{"compound": "KGa5SnP6", "space_group": "#156", "method": "HSE06", "formation energy [eV/atom]": -0.47}
{"compound": "NiBeSi", "space_group": "P4/nmm", "method": "r²SCAN", "formation energy [eV/atom]": -0.24}
{"compound": "Mo8BS16Br3", "space_group": "#146", "method": "r2SCAN+rVV10", "formation energy [eV/atom]": -0.92}
{"compound": "Sc4P3", "space_group": "#166", "method": "r²SCAN", "formation energy [eV/atom]": -1.43}
{"compound": "CuZn2Te2I", "space_group": "P3m1", "method": "r²SCAN", "formation energy [eV/atom]": -0.43}
{"compound": "La6Al6Sn36Sb11", "space_group": "P-3m1", "method": "r²SCAN", "formation energy [eV/atom]": -0.33}
{"compound": "CaBi2O4", "space_group": "Pbam", "method": "r2SCAN+rVV10", "formation energy [eV/atom]": -1.88}
{"compound": "VWCl6", "space_group": "#162", "method": "r2SCAN+U+rVV10", "formation energy [eV/atom]": -1.24}
{"compound": "CsIr5S8", "space_group": "#12", "method": "r²SCAN", "formation energy [eV/atom]": -0.55}
{"compound": "BiInO2", "space_group": "#194", "method": "r2SCAN+rVV10", "formation energy [eV/atom]": -1.42}
{"compound": "LiTaO3", "space_group": "Pnma", "method": "r2SCANh", "formation energy [eV/atom]": -2.85, "measured": "LiTaO3 (rhombohedral, R3c): formation enthalpy = -1416 kJ/mol, or -2.935 eV/atom (powder, 298 K, oxide melt solution calorimetry with thermochemical cycle)"}
{"compound": "BiSnTe", "space_group": "#164", "method": "r2SCAN+rVV10", "formation energy [eV/atom]": -0.15}
{"compound": "TiMo6S8", "space_group": "P1", "method": "r²SCAN", "formation energy [eV/atom]": -0.91}
{"compound": "Ir3Sn2Sb", "space_group": "P-62m", "method": "r²SCAN", "formation energy [eV/atom]": -0.17}
{"compound": "Cu2CdSnSe3S", "space_group": "#8", "method": "r²SCAN", "formation energy [eV/atom]": -0.47}
{"compound": "K2Cu2SeS", "space_group": "#187", "method": "r2SCAN+rVV10", "formation energy [eV/atom]": -0.81}